At the GGA-PBE level, MoMn$_4$SiC in Cmc2$_1$ shows a formation enthalpy of -0.21 eV/atom.

At the SevenNet-0 (machine-learned potential) level, TiPtS$_2$Se$_2$ in P2/m (remark: doubtful: it includes the strain energy of another functional's geometry) shows a formation enthalpy of -0.77 eV/atom.

At the GGA-PBE level, a two-dimensional crystal of HfZrP$_2$Br$_2$ shows a formation enthalpy of -0.91 eV/atom.

According to GGA-PBEsol, Fe$_7$Ni in P-6m2 has a formation enthalpy of 0.01 eV/atom.

According to r²SCAN, MgCdZn6S8 in P-42m (remark: doubtful: it includes the strain energy of another functional's geometry) has a formation enthalpy of -1.03 eV/atom.

According to PET-OMat-S (machine-learned potential), IrPtCu$_6$ in P-6m2 has a formation enthalpy of 0.01 eV/atom.

At the rSCAN level, Fe$_2$Ni in Cmme (remark: doubtful: it includes the strain energy of another functional's geometry) shows a formation enthalpy of 0.02 eV/atom.

At the r²SCAN level, Fe6PtPd5 in P4/mmm (remark: doubtful: it includes the strain energy of another functional's geometry) shows a formation enthalpy of -0.16 eV/atom.

At the GGA-PBE level, TaSiC$_2$ in P3m1 (remark: doubtful: it includes the strain energy of another functional's geometry) shows a formation enthalpy of 0.02 eV/atom.

According to optB88-vdW, Fe2MnPt3Ni2 in Pmmm (remark: doubtful: it includes the strain energy of another functional's geometry) has a formation enthalpy of -0.13 eV/atom.

According to vdW-DF-C09, AuAg$_7$InGa in Pm has a formation enthalpy of 0.00 eV/atom.

According to r²SCAN, Re$_2$WMoO$_{12}$ in P4mm (remark: doubtful: it includes the strain energy of another functional's geometry) has a formation enthalpy of -1.92 eV/atom.

According to GGA-PBE, zinc-blende GaSb in F-43m has a formation enthalpy of -0.17 eV/atom. Measurements on it find a formation enthalpy of -41.8 kJ/mol (298 K).

At the MACE-MPA-0 (machine-learned potential) level, Ru$_2$NbCN$_2$ in Pm shows a formation enthalpy of 0.01 eV/atom.

According to PBE+D3, In$_2$GaAlAs$_4$ in I-4 (remark: doubtful: it includes the strain energy of another functional's geometry) has a formation enthalpy of -0.35 eV/atom.

According to PBE+D2, a two-dimensional crystal of MnI$_2$ (remark: not the ground state; doubtful: it includes the strain energy of another functional's geometry) has a formation enthalpy of -0.71 eV/atom.

At the LDA level, SnPtSSe3 in Pm (remark: doubtful: it includes the strain energy of another functional's geometry) shows a formation enthalpy of -0.41 eV/atom.

At the MACE-MPA-0 (machine-learned potential) level, SrCaNb$_2$O$_6$ in P4/mmm shows a formation enthalpy of -2.86 eV/atom.

At the revTPSS level, the tungsten tin rhenium sulfide WSn2ReS8 in P3m1, #156 (remark: doubtful: it includes the strain energy of another functional's geometry) shows a formation enthalpy of -0.27 eV/atom.

At the r2SCAN+rVV10 level, a two-dimensional crystal of GeAsSe (remark: doubtful: it includes the strain energy of another functional's geometry) shows a formation enthalpy of -0.13 eV/atom.

At the GGA-PBEsol level, LiFeSb in P4/nmm shows a formation enthalpy of -0.22 eV/atom.

At the GGA-PBE level, YScO$_3$ in R-3c shows a formation enthalpy of -3.44 eV/atom.

According to GGA-PBEsol, BaCa$_2$Sb$_2$ in Cmc2$_1$ has a formation enthalpy of -1.04 eV/atom.

At the vdW-DF-C09 level, MgLaLuO$_4$ in I4mm (remark: doubtful: it includes the strain energy of another functional's geometry) shows a formation enthalpy of -3.46 eV/atom.

According to GGA-PBE, ordered HgS$_{0.8}$Se$_{0.2}$ in R3m (remark: doubtful: it includes the strain energy of another functional's geometry) has a formation enthalpy of -0.15 eV/atom.

According to GGA-PBE, PtSi in P6$_3$/mmc (remark: doubtful: it includes the strain energy of another functional's geometry) has a formation enthalpy of -0.54 eV/atom. Experimentally, PtSi (Pnma) has a formation enthalpy of -120 kJ/mol (298.15 K).

At the r²SCAN level, ThNiPb in P-62m shows a formation enthalpy of -0.39 eV/atom.

According to GGA-PBEsol, In2AlAs3 in P3m1 has a formation enthalpy of -0.25 eV/atom.

According to r2SCAN+rVV10, Li$_2$MgNb$_2$O$_7$ in I4/mmm has a formation enthalpy of -2.65 eV/atom.

According to GGA-PBEsol, CsYAg8 in C2/m (remark: doubtful: it includes the strain energy of another functional's geometry) has a formation enthalpy of 0.12 eV/atom.

At the GGA-PBEsol level, α′-AlH$_3$ (remark: doubtful: it includes the strain energy of another functional's geometry) shows a formation enthalpy of -0.02 eV/atom. As measured, AlH3 (phase not stated) has a formation enthalpy of -11.4 kJ/mol (average value).

At the PET-MAD-S 1.6 (machine-learned potential) level, In$_4$NPAs$_2$ in P-42m shows a formation enthalpy of -0.20 eV/atom.